Simulation summary

According to vdW-DF, Cu7Ag3 [C2/m, No. 12] (remark: doubtful: it includes the strain energy of another functional's geometry) has a formation energy of 0.13 eV/atom.
At the HSE06+D3(BJ) level, C11H12FIN4O3 [P1, No. 1] (pressurized to 0.5 GPa) shows an electron effective mass of 1.67 m_e.
At the hybrid DFT (HSE06) level, Sn6CuPt [R-3, No. 148] shows a density of states within about 0.2 eV of the Fermi level of 0.290 states/eV per atom.
According to revTPSS, molybdenum(IV) selenide [P-6m2, No. 187] has a hole mass (harmonic mean over directions) of 1.316 m_e and a median energy of the optical transitions of 3.804 eV. In the lab, MoSe2 (phase not stated) shows a hole mass of 0.75 m_e (monolayer, spin-resolved, heavier of two spin-split valence bands).
According to hybrid DFT (HSE06), CsNa2VO4 [I-42m] has a volume of 17.0 Å³/atom.
According to MACE-MPA-0 (machine-learned potential), Co2CrGaO6 [R3] (-1.6% biaxial strain in the (0001) plane) has an energy relative to the unstrained cell of 4.860 meV/atom and a mean in-plane stress, positive in tension of -5.147 GPa.
At the DFT (r2SCAN) level, MgSnS2 [P4/nmm] (on the lattice of MgSnSe2) shows a mean distance to the nearest neighbour of 2.502 Å and a mean distance from the S site to its 6 nearest neighbours of 2.889 Å.
At the hybrid DFT (HSE06) level, Zn2Cd3Se4Te [R3m, No. 160] shows a computed smallest direct gap of 0.743 eV and a hole mass (harmonic mean over directions) of 0.324 m_e.
According to MACE-MPA-0 (machine-learned potential), AlFeCu2O4 [P312, No. 149] has a shear modulus (Hill average) of 52.84 GPa, a Young's modulus (Hill average) of 138.1 GPa, a highest zone-centre vibration of the computed cell of 686.9 cm⁻¹, an energy relative to the P-3m1 order of 4.972 meV/atom, a Poisson's ratio (Hill average) of 0.306 and a longitudinal speed of sound in a polycrystal of 6.117 km/s.
At the DFT-LDA level, terbium oxide selenide [I4/mmm, No. 139] shows a magnetic moment of 2.40 μB/atom.
According to DFT (r2SCAN), PbGe9 [I-4m2, No. 119] has a formation energy of 0.08 eV/atom.
According to DFT (PBEsol), Ta3Hf3GeSi2 [P-62m] has a formation energy of -0.45 eV/atom.
According to DFT (r2SCAN), FeMg6S6O2 [I4/mmm, No. 139] has a magnetic moment of 0.13 μB/atom.
According to LAK, CdAsP [C2] (remark: doubtful: it includes the strain energy of another functional's geometry) has a formation energy of -0.15 eV/atom.
According to rSCAN, NiVSi [Pnma, No. 62] (remark: doubtful: it includes the strain energy of another functional's geometry) has a formation energy of -0.60 eV/atom.
At the OFR2 level, Cu2SrO3 [Pmmn, No. 59] (pressurized to 5 GPa) shows a density of states within about 0.4 eV of the Fermi level of 0.295 states/eV per atom.
According to evGW0@r²SCAN, NaHCl2 [Pnnm, No. 58] ([010] axis strained uniaxially by +1.5%) has a computed band gap of 8.91 eV.
According to hybrid DFT (HSE06), SrGa2AsPO7 [R3] (on the lattice of CaGa2AsPO7) has a mean distance to the nearest neighbour of 1.773 Å and a mean distance from the Sr site to its 6 nearest neighbours of 2.532 Å.
At the PET-MAD-S 1.6 (machine-learned potential) level, WCu2MgN4 [I-42m, No. 121] ([100] axis strained uniaxially by -1.5%) shows a volume of 11.8 Å³/atom.
At the HISS level, Pt2NiSi3 [R3m] (-2% biaxial strain in the (11-20) plane) shows a density of states within about 0.2 eV of the Fermi level of 0.271 states/eV per atom, an energy relative to the unstrained cell of 7.572 meV/atom and a mean in-plane stress, positive in tension of -3.867 GPa.
According to hybrid DFT (HSE06), ordered Sn0.5Ge0.5O [Pc, No. 7] ((010) plane strained biaxially by +1%) has a computed band gap of 2.40 eV.
According to r²SCAN+rVV10, In3LuSr2O8 [R-3m, No. 166] has an electron effective mass of 0.32 m_e.
At the WC level, InCrF6 [R-3, No. 148] shows an electron effective mass of 1.82 m_e.
According to rSCAN, Ba2CdPb7 [P-4m2] (remark: doubtful: it includes the strain energy of another functional's geometry) has a formation energy of -0.33 eV/atom.
According to DFT-LDA, Pt4HfSe7Te3 [P3m1, No. 156] (constrained to the HfSn4Se7Te3 lattice) has a density of states within about 0.4 eV of the Fermi level of 0.291 states/eV per atom.
According to mBEEF, CuCoIrTi [Pmmm, No. 47] (remark: doubtful: it includes the strain energy of another functional's geometry) has a formation energy of -0.44 eV/atom.
At the TPSS level, Sc2Pt8P [P4/mmm] shows a computed band gap of 0.00 eV.
According to DFT (PBEsol), CaPb3 [Pm-3m] (-1% biaxial strain in the (001) plane) (remark: doubtful) has a density of states within about 0.2 eV of the Fermi level of 0.480 states/eV per atom and a mean Fermi velocity of 5.000 10⁵ m/s.
According to hybrid DFT (HSE06), Ba2Sc2P2O [I4/mmm] has a computed band gap of 0.00 eV.
According to DFT (r2SCAN), GaCu5 [Cmmm, No. 65] has a density of states within about 0.2 eV of the Fermi level of 0.303 states/eV per atom.
At the vdW-DF-cx level, AgPd2La2 [Cmmm, No. 65] ((001) plane strained biaxially by -3%) shows a density of states within about 0.2 eV of the Fermi level of 0.693 states/eV per atom.
According to PET-OMat-S (machine-learned potential), NiGe [P63/mmc] has a volume of 14.1 Å³/atom. When NiGe (Pnma) is measured, the volume is 13.40 Å³/atom (diffraction).